Computed values

ordered Mg0.25Zn0.75O (space group Pmn2_1, no. 31), temperature: 300 K by r2SCAN → κL,a 26 W/m-K, κph ∥ b 26 W/m-K, phonon thermal conductivity parallel to c 30 W/m-K
Ca3TeO6 (space group R-3, no. 148), temperature: 600 K by r2SCAN → phononic part of the thermal conductivity 4.4 W/m-K, lattice thermal conductivity κ_pure of isotopically pure material 4.4 W/m-K, κL at 100 nm grain size 3.3 W/m-K, phonon thermal diffusivity 1.6 mm²/s, isochoric heat capacity per unit volume 2.74 MJ/(m³ K), mode-heat-capacity-weighted average anharmonic linewidth as a percentage of frequency 3.1
AgSn2As3 (space group Cc, no. 9), temperature: 600 K by r²SCAN+rVV10 (remark: metallic, and in good metals electrons carry most of the heat; the lattice part leaves out scattering by electrons, so may be too high) → κL,a 1.5 W/m-K, κph ∥ b 1.4 W/m-K, phonon thermal conductivity parallel to c 1.5 W/m-K
spinel ZnGa2O4 (space group Fd-3m), at 300 K by r2SCAN → phononic part of the thermal conductivity 24 W/m-K, lattice thermal conductivity κ_pure of isotopically pure material 24 W/m-K, κL at 100 nm grain size 9.8 W/m-K, phonon thermal diffusivity 7.9 mm²/s, isochoric heat capacity per unit volume 3.03 MJ/(m³ K), mode-heat-capacity-weighted average anharmonic linewidth as a percentage of frequency 1.5; vs measured: thermal conductivity = 22.9 W/(m K) (single crystal, 295 K, 2-omega method)
RbAuCl4 (space group C2/c, no. 15), temperature: 300 K by r²SCAN+rVV10 → κL,a 0.51 W/m-K, κph ∥ b 0.44 W/m-K, phonon thermal conductivity parallel to c 0.42 W/m-K
BaIn2O4 (space group P2_1/m, no. 11), temperature: 600 K by r2SCAN → phononic part of the thermal conductivity 3.0 W/m-K, lattice thermal conductivity κ_pure of isotopically pure material 3.0 W/m-K, κL at 100 nm grain size 2.4 W/m-K, phonon thermal diffusivity 1.2 mm²/s, isochoric heat capacity per unit volume 2.51 MJ/(m³ K), mode-heat-capacity-weighted average anharmonic linewidth as a percentage of frequency 4.8
NaBa3RuO6 (space group R-3c, no. 167), temperature: 300 K by r2SCAN → κL,a 3.9 W/m-K, κph ∥ b 3.9 W/m-K, phonon thermal conductivity parallel to c 4.4 W/m-K
MgMn5O8 (space group I-4m2, no. 119), temperature: 600 K by r²SCAN+U → phononic part of the thermal conductivity 6.7 W/m-K, lattice thermal conductivity κ_pure of isotopically pure material 6.7 W/m-K, κL at 100 nm grain size 4.9 W/m-K, phonon thermal diffusivity 1.9 mm²/s, isochoric heat capacity per unit volume 3.45 MJ/(m³ K), mode-heat-capacity-weighted average anharmonic linewidth as a percentage of frequency 3.0
PdAu2F8 (space group P2_1/c, no. 14), temperature: 600 K by r2SCAN → κL,a 0.53 W/m-K, κph ∥ b 1.3 W/m-K, phonon thermal conductivity parallel to c 1.1 W/m-K
K3ScP2 (space group Ibam, no. 72), temperature: 600 K by r²SCAN+rVV10 → phononic part of the thermal conductivity 0.78 W/m-K, lattice thermal conductivity κ_pure of isotopically pure material 0.78 W/m-K, κL at 100 nm grain size 0.71 W/m-K, phonon thermal diffusivity 0.60 mm²/s, isochoric heat capacity per unit volume 1.31 MJ/(m³ K), mode-heat-capacity-weighted average anharmonic linewidth as a percentage of frequency 7.8
MnCr(PO4)2 (space group P2_1/m, no. 11), temperature: 600 K by r²SCAN+U → phononic part of the thermal conductivity 5.0 W/m-K, lattice thermal conductivity κ_pure of isotopically pure material 5.0 W/m-K, κL at 100 nm grain size 3.7 W/m-K, phonon thermal diffusivity 1.5 mm²/s, isochoric heat capacity per unit volume 3.24 MJ/(m³ K), mode-heat-capacity-weighted average anharmonic linewidth as a percentage of frequency 2.9
wurtzite-derived Zn3WN4, temperature: 300 K by r2SCAN → κL,a 37 W/m-K, κph ∥ b 33 W/m-K, phonon thermal conductivity parallel to c 41 W/m-K
CdI2-type HfSe2, temperature: 300 K by r²SCAN+rVV10 → phononic part of the thermal conductivity 8.4 W/m-K, lattice thermal conductivity κ_pure of isotopically pure material 8.4 W/m-K, κL at 100 nm grain size 4.4 W/m-K, phonon thermal diffusivity 5.3 mm²/s, isochoric heat capacity per unit volume 1.57 MJ/(m³ K), mode-heat-capacity-weighted average anharmonic linewidth as a percentage of frequency 2.8
Rb2TlBi (space group P2_1/m, no. 11), temperature: 300 K by r²SCAN+rVV10 → κL,a 0.45 W/m-K, κph ∥ b 0.84 W/m-K, phonon thermal conductivity parallel to c 0.45 W/m-K
Cu2InGaO4 (space group P-3m1, no. 164), temperature: 300 K by r2SCAN → phononic part of the thermal conductivity 14 W/m-K, lattice thermal conductivity κ_pure of isotopically pure material 14 W/m-K, κL at 100 nm grain size 7.7 W/m-K, phonon thermal diffusivity 5.2 mm²/s, isochoric heat capacity per unit volume 2.68 MJ/(m³ K), mode-heat-capacity-weighted average anharmonic linewidth as a percentage of frequency 2.1
CuO (space group P4_2/mmc, no. 131), temperature: 600 K by r2SCAN → phononic part of the thermal conductivity 21 W/m-K, lattice thermal conductivity κ_pure of isotopically pure material 22 W/m-K, κL at 100 nm grain size 16 W/m-K, phonon thermal diffusivity 5.9 mm²/s, isochoric heat capacity per unit volume 3.61 MJ/(m³ K), mode-heat-capacity-weighted average anharmonic linewidth as a percentage of frequency 2.1
BaZnCl4 (space group Pnna, no. 52), temperature: 300 K by r²SCAN+rVV10 → κL,a 0.72 W/m-K, κph ∥ b 0.63 W/m-K, phonon thermal conductivity parallel to c 0.48 W/m-K
LaCuO3 (space group Pbcm), at 300 K by r2SCAN → κL,a 8.4 W/m-K, κph ∥ b 7.5 W/m-K, phonon thermal conductivity parallel to c 12 W/m-K
ordered Ba0.2Sr0.8Te (space group I4/mmm, no. 139), temperature: 600 K by r²SCAN+rVV10 → phononic part of the thermal conductivity 3.2 W/m-K, lattice thermal conductivity κ_pure of isotopically pure material 3.2 W/m-K, κL at 100 nm grain size 2.5 W/m-K, phonon thermal diffusivity 3.0 mm²/s, isochoric heat capacity per unit volume 1.07 MJ/(m³ K), mode-heat-capacity-weighted average anharmonic linewidth as a percentage of frequency 2.6
Zr2TiNi4Sb4 (space group I-42m, no. 121), temperature: 300 K by r2SCAN → κL,a 8.3 W/m-K, κph ∥ b 8.3 W/m-K, phonon thermal conductivity parallel to c 7.7 W/m-K
LaTiAsO2 (space group Cmcm, no. 63), temperature: 300 K by r2SCAN (remark: metallic, and in good metals electrons carry most of the heat; the lattice part leaves out scattering by electrons, so may be too high) → phononic part of the thermal conductivity 7.2 W/m-K, lattice thermal conductivity κ_pure of isotopically pure material 7.2 W/m-K, κL at 100 nm grain size 5.0 W/m-K, phonon thermal diffusivity 3.2 mm²/s, isochoric heat capacity per unit volume 2.26 MJ/(m³ K), mode-heat-capacity-weighted average anharmonic linewidth as a percentage of frequency 1.6
K6MgBr8 (space group Fm-3m, no. 225), temperature: 300 K by r²SCAN+rVV10 → phononic part of the thermal conductivity 1.0 W/m-K, lattice thermal conductivity κ_pure of isotopically pure material 1.0 W/m-K, κL at 100 nm grain size 0.91 W/m-K, phonon thermal diffusivity 0.91 mm²/s, isochoric heat capacity per unit volume 1.13 MJ/(m³ K), mode-heat-capacity-weighted average anharmonic linewidth as a percentage of frequency 5.5
HoP5 (space group P2_1/m, no. 11), temperature: 300 K by r2SCAN → phononic part of the thermal conductivity 7.6 W/m-K, lattice thermal conductivity κ_pure of isotopically pure material 7.6 W/m-K, κL at 100 nm grain size 4.1 W/m-K, phonon thermal diffusivity 4.4 mm²/s, isochoric heat capacity per unit volume 1.74 MJ/(m³ K), mode-heat-capacity-weighted average anharmonic linewidth as a percentage of frequency 0.90
alpha-IrSn4, temperature: 600 K by r2SCAN (remark: metallic, and in good metals electrons carry most of the heat; the lattice part leaves out scattering by electrons, so may be too high) → κL,a 1.5 W/m-K, κph ∥ b 1.5 W/m-K, phonon thermal conductivity parallel to c 1.7 W/m-K